First-principles data

[MACE-MPA-0 (machine-learned potential)] La3Ti2N3O4 in Immm: enthalpy of formation = -2.61 eV/atom
[PBEsol] Al2AsBi in R3m, at the lattice parameters of Al2AsSb: mean distance to the closest neighbouring atom = 2.506 Å, avg. NN distance at the Bi site (4 neighbors) = 2.648 Å
[PBE+D3(BJ)] α-SnO in P4/nmm, ε_[001] = +1.6%, uniaxial: ⟨ε⊥⟩ = -0.114 %
[PBE] Hf2N2O in Cmc21: lattice constant a = 10.92 Å, lattice parameter b = 6.382 Å, unit cell dimension c = 5.829 Å, ρ_calc = 6.554 g/cc, mean distance to the closest neighbouring atom = 1.986 Å
[WC] B2 CuZn, ε_biax = -2.4% in the (110) plane: density of states N(E) averaged over approximately EF ± 0.2 eV = 0.242 states/eV per atom, average Fermi velocity = 13.06 10⁵ m/s
[HSE06] Ti2N2FBr, sheet, +1.5% biaxial strain in its plane (remark: doubtful): EA = 5.65 eV
[PBEsol] HgMgSe2 in P3m1, P3m1 order with 38% unlike pairs: atomic volume = 27.6 Å³/atom
[PBEsol] W2CrO9 in P-3m1 (remark: doubtful): density of states N(E) averaged over approximately EF ± 0.4 eV = 0.387 states/eV per atom
[PBE] PtNi3Ge4 in Pm, ε_biax = +1% in the (100) plane: density of states N(E) averaged over approximately EF ± 0.2 eV = 0.377 states/eV per atom, ΔE vs. the undeformed cell = 1.615 meV per atom, average of the two in-plane principal stresses (tension taken as positive) = 1.581 GPa
[LDA] Fe6Ga2C in P4/mmm, ε_biax = -3.6% in the (100) plane: theoretical band gap = 0.00 eV
[revPBE] rock-salt HgS in Fm-3m: Debye temperature from elastic wave velocities = 192.2 K [lab value: HgS (phase not stated): Debye temperature 152 K (calorimetric, extrapolated to 0 K)]
[PBEsol] LiAu2H6 in P321: density of states N(E) averaged over approximately EF ± 0.2 eV = 0.109 states/eV per atom
[PET-OMAD-S (machine-learned potential)] YSc6InN8 in C2/m, +3% biaxial strain in the (001) plane: ΔE vs. the undeformed cell = 25.00 meV per atom, average of the two in-plane principal stresses (tension taken as positive) = 10.69 GPa
[PBEsol] Co2Pt5RuSi8 in Cm: enthalpy of formation = -0.73 eV/atom
[PBEsol] Na3PS4 in I-43m (remark: without LO-TO splitting): highest-frequency Γ mode without LO–TO splitting = 512 cm^-1 [lab value: Na3PS4 (P-421c): highest zone-centre phonon 570 cm⁻¹ (powder, 100 K, Raman)]
[LDA] CuNi in R-3m, at the lattice parameters of PdNi (remark: doubtful): density of states N(E) averaged over approximately EF ± 0.2 eV = 1.018 states/eV per atom, spin polarization near EF = -28.17 %
[PBEsol] KMnH3 in Pm-3m, spins alternating (110) planes: largest local spin magnetic moment μ_spin = 3.482 μB, ΔE vs. FM start = 50.01 meV per Mn atom
[BKS (force field)] orthorhombic tridymite (SiO2) in C2221, -0.8% uniaxial strain along [100]: ΔE vs. the undeformed cell = 0.163 meV per atom, uniaxial tensile stress (negative in compression) = -0.453 GPa
[MACE-MPA-0 (machine-learned potential)] In4Ga3AlN8 in P3m1, ε_biax = -1.5% in the (11-20) plane: ΔE vs. the undeformed cell = 4.706 meV per atom, average of the two in-plane principal stresses (tension taken as positive) = -3.631 GPa
[PBE+D3(BJ)] Na2La2SbCl5 in I4/mmm: atomic volume = 33.2 Å³/atom
[SevenNet-0 (machine-learned potential)] PtNiAgCu5 in Pmm2: enthalpy of formation = 0.00 eV/atom
[PET-OMAD-S (machine-learned potential)] NaYBi6 in P4/mmm, +0.75% uniaxial strain along [001]: ΔE vs. the undeformed cell = 0.106 meV per atom, uniaxial tensile stress (negative in compression) = 0.159 GPa
[PBEsol] HfTlAlBi2 in P-4m2: lowest zone-centre optic mode frequency (negative when imaginary) = 28.86 cm^-1
[MACE-MPA-0 (machine-learned potential)] In3Sc3B2N8 in P3m1 (remark: without LO-TO splitting): highest-frequency Γ mode without LO–TO splitting = 1033 cm^-1